Within vdW-DF-cx, a Nb_Zr center (site 2 of 2) in tetragonal ordered Hf₀.₂₅Zr₀.₇₅O₂ (P4̄m2, No. 115) (1 of 12 replaced) (remark: doubtful: it includes the strain energy of another functional's geometry) is found to have a substitution energy E_sub of 3.45 eV.
In experiments on Ag2S (P21/c), the volume is 18.95 Å³/atom (diffraction). Within PET-OMat-S+D3(BJ) (machine-learned potential), orthorhombic silver sulfide (Ag₂S) (Cmcm, No. 63) is found to have an atomic volume of 18.9 Å³ per atom.